compound, space group, system, theory, remark, result, observed
La2RhAu, "Amm2, orthorhombic", -, PET-MAD-S 1.6 (machine-learned potential), -, E_form -0.83 eV atom⁻¹, -
In2CuGa3O6, "C2/m, monoclinic", -3% biaxial strain in the (001) plane, MACE-MPA-0 (machine-learned potential), -, cell volume per atom 12.1 A^3/atom, -
TaVIr6Al4, "I4/mmm, tetragonal", +1.2% uniaxial strain along [001], r2SCAN meta-GGA, without LO-TO splitting, top zone-centre optical mode 394 1/cm, -
TaPd2Ni, "P4/mmm, tetragonal", -3.6% biaxial strain in the (001) plane, PBEsol+DMFT, -, long-time d-shell moment in the paramagnet (maximum over sites) 0.114 μ_B; instantaneous d-shell moment (maximum over sites) 1.032 μ_B; quasiparticle mass enhancement 1.088, -
TaAgCu2, "P4/mmm, tetragonal", -, DFT (PBEsol), -, E_form 0.12 eV atom⁻¹, -
ScAgAu, "I4mm, tetragonal", -, BEEF-vdW, -, calculated electronic band gap 0.00 eV, -
BeZnTeS, Cm, -, DFT (PBEsol), -, polycrystalline P-wave velocity 4.947 km/s; S-wave velocity of the polycrystalline material 2.789 km/s; Debye temperature from elastic constants 338.6 K, -
tetragonal scheelite BiVO4, I41/a, +2% biaxial strain in the (001) plane, DD-r2SCANH, -, calculated electronic band gap 3.54 eV, -
Mn2AsPSe8, "P-1, triclinic", -, r2SCAN+rVV10, -, "near-Fermi-level density of states (DOS, window half-width ≈ 0.4 eV) 0.276 states/eV per atom; spin polarisation in the vicinity of the Fermi level 8.01 %; highest zone-center phonon frequency of the computed cell 337.3 1/cm; highest spin magnetic moment among all atomic sites 3.089 μ_B; enthalpy of mixing ΔH_mix from the C2/m end members MnAsSe4 and MnPSe4 1.490 meV atom⁻¹", -
CrNi2PtN, "P4/mmm, tetragonal", -, r2SCAN meta-GGA, -, cell volume per atom 11.3 A^3/atom, -
Al3Ga2Sb2As3, "Cm, monoclinic", -0.5% biaxial strain in the (001) plane, DFT-LDA, -, calculated electronic band gap 0.84 eV, -
SrCaZn4Bi4, "C2/m, monoclinic", -, SevenNet-l3i5 (machine-learned potential), -, cell volume per atom 29.4 A^3/atom, -
Mg2GeSiN4, "I-4, tetragonal", -, PET-OMat-S (machine-learned potential), -, cell volume per atom 11.4 A^3/atom, -
scheelite HfGeO4, -, -1.2% biaxial strain in the (001) plane, AM05, -, cell volume per atom 10.2 A^3/atom, unstrained HfGeO4 (I41/a): volume = 10.34 Å³/atom (diffraction)
AlIn3N2PAs, "P1, triclinic", -1% uniaxial strain along [001], HSE06 hybrid DFT, -, lattice parameter a 5.343 Å; b 5.455 Å; c-axis lattice parameter 6.302 Å; crystallographic density Dx 5.584 g/cm³; average distance from each atom to its closest neighbor 2.139 Å; shortest In nearest-neighbour distance 2.194 Å, -
TiAuAl, "F-43m, cubic", -, rSCAN, -, calculated lowest direct bandgap 0.970 eV, -
BaSr3SnGe3, "Pmm2, orthorhombic", -, PET-MAD-S 1.6 (machine-learned potential), -, minimum optical phonon frequency ω_min at the Γ point (imaginary modes negative) 43.97 1/cm, -
CaY2TiO6, "R3, rhombohedral", -, MACE-MPA-0 (machine-learned potential), -, minimum optical phonon frequency ω_min at the Γ point (imaginary modes negative) 139.7 1/cm, -
LiRbHgTe, "F-43m, cubic", -, SevenNet-0+D3(BJ) (machine-learned potential), -, cell volume per atom 31.3 A^3/atom, -
NaRuO3, "P21/m, monoclinic", -, r2SCAN meta-GGA, -, E_form -1.33 eV atom⁻¹, -
InBr2I, P63/mmc, -, r2SCAN meta-GGA, -, electron effective mass m* 0.68 m₀, -
Bi3InS6, R3m, -, rVV10, -, cell volume per atom 25.9 A^3/atom, -
PtGaSi, "F-43m, cubic", -, r2SCAN meta-GGA, -, lattice parameter a 5.846 Å; crystallographic density Dx 9.736 g/cm³; average distance from each atom to its closest neighbor 2.532 Å, -
α-Bi2SeO5, -, +0.8% uniaxial strain along [001], MACE-MPA-0+D3(BJ) (machine-learned potential), -, cell volume per atom 16.2 A^3/atom, "unstrained Bi2SeO5 (Aem2): volume = 15.91 Å³/atom (293 K, diffraction)"
Ga3BSb4, P-4m2, -, r2SCAN meta-GGA, -, minimum optical phonon frequency ω_min at the Γ point (imaginary modes negative) 49.45 1/cm, -
HfNb3Zn4, "I4/mmm, tetragonal", -, HSE06 hybrid DFT, -, bulk elastic modulus 139 GPa, -
Fe4Ga3, "I4/mmm, tetragonal", -, BLYP, -, "near-Fermi-level density of states (DOS, window half-width ≈ 0.2 eV) 0.546 states/eV per atom; spin polarisation in the vicinity of the Fermi level -19.34 %; highest spin magnetic moment among all atomic sites 2.314 μ_B", -
Rb2AcLaSe4, P2/m, -, HSE06 hybrid DFT, -, bulk elastic modulus 32 GPa, -
vacancy-ordered double perovskite Cs2GeCl6, Fm-3m, -, MS2, doubtful: it includes the strain energy of another functional's geometry, E_form -1.57 eV atom⁻¹, "formation enthalpy = -1451 kJ/mol (single crystal, 298 K)"
MgCu2Zn2O5, "R3m, rhombohedral", -, PBEsol+U, -, "near-Fermi-level density of states (DOS, window half-width ≈ 0.2 eV) 0.546 states/eV per atom", -
Hf2PdAu3, P4mm, -, PET-OMAD-S (machine-learned potential), -, polycrystalline shear modulus in the Voigt-Reuss-Hill approximation 53.72 GPa; polycrystalline Young's modulus (Hill) 145.4 GPa; stiffness matrix element C11 193.0 GPa; stiffness matrix element C12 168.8 GPa; stiffness matrix element C13 116.9 GPa; stiffness matrix element C33 304.1 GPa, -
BiTeSe, C2/m, -, HSE06 hybrid DFT, -, calculated lowest direct bandgap 0.728 eV, -